How well do first-principles methods describe cubic antiperovskite Na3SeH?

Lattice constant a: calculated: DFT (PBEsol) 4.499 Å; r2SCAN meta-GGA 4.498 Å; HSE06 hybrid DFT 4.513 Å | measured: 4.559 Å (cubic antiperovskite, 300 K, synchrotron powder XRD)